DFT results

Compound  Symmetry  Case  observed  Functional  Remark  Result
rhombohedral In2S3  R-3m  +1% [1-100] uniaxial strain  unstrained In2S3 (I41/amd): band gap = 2.12 eV (powder, optical characterisation)  HSE06@PBE  -  calculated energy band gap 1.2 eV
tetragonal PbTiO3  -  -1.5% [100] uniaxial strain  -  HSE06  -  calculated energy band gap 3.2 eV
cubic ScN  Fm-3m  pressure: 16 GPa  -  LDA  -  density of states within about 0.2 eV of the Fermi energy 0.039 states/eV per atom
tetragonal Zr3SiO8  P4/mmm  same cell size and shape as Zr3TiO8  -  r²SCAN  -  average nearest-neighbor distance 2.160 Å; average Si-site bond length (8 nearest neighbors) 2.115 Å
rhombohedral SnSiGe2  R3m  ε_biax = -1% in the (10-10) plane  -  PET-OMat-S (machine-learned potential)  -  E(ε) − E(0) 2.024 meV/atom; mean in-plane stress σ_∥ (positive = tensile) -1.240 GPa
In2AsSb  C222  -  -  PET-OMat-S (machine-learned potential)  -  formation energy from the elements 0.0 eV atom⁻¹
orthorhombic W3ZrSe8  Pmm2  -  -  GFN1-xTB (tight binding)  -  V/N 20 Å³/atom
monoclinic YSc4N5  C2/m  -  -  r²SCAN  -  lowest Γ-point phonon frequency excluding acoustic modes (imaginary reported as negative) 179.3 cm^-1
GaAlBi2  P-4m2  -  -  WC  doubtful  C44 21.96 GPa; Poisson's ratio (Voigt–Reuss–Hill average) 0.309; longitudinal acoustic velocity (polycrystalline average) 3.202 km/s; transverse acoustic velocity v_T in polycrystalline form 1.683 km/s; Θ_D (elastic) 176.8 K
tetragonal KLaHf2S6  P4/mmm  -  -  PBE  -  formation energy from the elements -1.7 eV atom⁻¹
monoclinic Mg2CdSn5O8  Pm  pressure: 2 GPa  -  r²SCAN+D3(BJ)  -  a 7.967 Å; b-axis lattice constant 3.551 Å; cell parameter along the c axis 9.423 Å; density 5.675 g/cm^3; average nearest-neighbor distance 2.082 Å; shortest Cd–neighbor distance in the first coordination shell 2.260 Å
Mg3ZnO4  P4/mmm  -1.5% uniaxial strain along [001]  -  LDA  -  a 2.969 Å; cell parameter along the c axis 8.225 Å; density 4.632 g/cm^3; average nearest-neighbor distance 2.050 Å; shortest Mg–neighbor distance in the first coordination shell 2.038 Å; longest Mg bond length in the first coordination shell 2.100 Å
tetragonal SrPbZr2O6  I-42m  +2% [100] uniaxial strain  -  PBEsol  -  V/N 14 Å³/atom
MgZnO2  P3m1  -  -  LDA+U  -  V/N 11 Å³/atom
tetragonal MoVN2  P4/mmm  -  -  AM05  -  density of states within about 0.2 eV of the Fermi energy 0.807 states/eV per atom; mean Fermi velocity ⟨v_F⟩ 3.989 10⁵ m/s
VTe2  -  2D sheet  -  r²SCAN  -  net spin moment 0.5 μB per atom
C54 TiSi2  Fddd  ε_biax = -2.4% in the (010) plane  -  LDA  doubtful: it includes the strain energy of another functional's geometry  E(ε) − E(0) -2.357 meV/atom
cubic Cd4Te3Se  P-43m  +3% (111) biaxial strain, out-of-plane dimension fixed  -  LDA  without LO-TO splitting  highest Γ-point phonon frequency 157 cm^-1
hexagonal Zr2CTe  P6_3/mmc  -  -  AM05  -  density of states within about 0.2 eV of the Fermi energy 0.246 states/eV per atom
rhombohedral GeSb2S4  R3m  ε_biax = -1.6% in the (0001) plane  -  rev-vdW-DF2  -  E(ε) − E(0) 3.860 meV/atom; mean in-plane stress σ_∥ (positive = tensile) -1.642 GPa
monoclinic NbMoS2Se2  Cm  -  -  PBE+D3(BJ)  -  V/N 19 Å³/atom
trigonal MgCdTe2  P3m1  -  -  PBE  -  V/N 35 Å³/atom
monoclinic GaSc3N4  Pm  -  -  PBE  -  density 4.133 g/cm^3; average nearest-neighbor distance 2.080 Å; a 4.544 Å; b-axis lattice constant 3.622 Å; cell parameter along the c axis 6.363 Å; lattice parameter β (conventional cell) 90.02 °
Bi-IV  -  sheared by +1.8% between the [010] and [100] axes  -  TPSS  doubtful: the k-mesh, or the interpolation on it, may be too coarse  density of states within about 0.2 eV of the Fermi energy 0.553 states/eV per atom
CdI2-type MgI2  -  -  -  PBE+D4  -  lowest Γ-point phonon frequency excluding acoustic modes (imaginary reported as negative) 66.44 cm^-1; ⟨ε_∞⟩ 4.340; n_∞ (orientational average) 2.083; refractive index difference n_e − n_o -0.119
HfNbAlC  P-3m1  -1.5% uniaxial strain along [0001]  -  PBE  -  density of states within about 0.2 eV of the Fermi energy 0.321 states/eV per atom; E(ε) − E(0) 2.629 meV/atom; uniaxial stress (tension positive) -3.601 GPa
Ga2PSb  P-4m2  -2.4% biaxial strain in the (001) plane  -  PBE  -  a 4.039 Å; cell parameter along the c axis 5.991 Å; density 4.965 g/cm^3; average nearest-neighbor distance 2.470 Å; shortest Sb–neighbor distance in the first coordination shell 2.612 Å; longest Sb bond length in the first coordination shell 2.612 Å
Ga2AlSb3  C2/m  +1% biaxial strain in the (001) plane  -  PBEsol  -  V/N 23 Å³/atom
trigonal In2BAlN4  P3m1  -  -  LDA  -  calculated minimum direct band gap 0.626 eV
orthorhombic AgCd2CCl  Imma  atomic ordering with Ima2 symmetry  -  PET-OMAD-S (machine-learned potential)  -  formation energy from the elements 0.3 eV atom⁻¹
tetragonal Mg2PdZn  P4/mmm  -  -  PET-OMat-S (machine-learned potential)  -  V/N 17 Å³/atom
CsCl-type IrAl  -  -  melting point = 2393 K (phase-diagram study by thermal analysis)  r²SCAN  -  mean Fermi velocity ⟨v_F⟩ 5.043 10⁵ m/s; m.p. 2635 K